CdAlSbSe (R3m); HSE06 hybrid DFT; computed bandgap 1.23 eV
chalcopyrite magnesium germanium arsenide; HSE06 hybrid DFT; computed bandgap 1.51 eV
cubic AcSb (Fm-3m, cubic); HSE06 hybrid DFT (remark: without spin-orbit coupling); computed bandgap 0.10 eV
orthorhombic ordered Mg$_{0.25}$Zn$_{0.75}$O (Pmn2$_1$, orthorhombic); evGW0; computed bandgap 4.22 eV [measured: Mg0.25Zn0.75O (alloy, wurtzite, P63mc): band gap = 3.8 eV (film, 300 K, optical absorption)]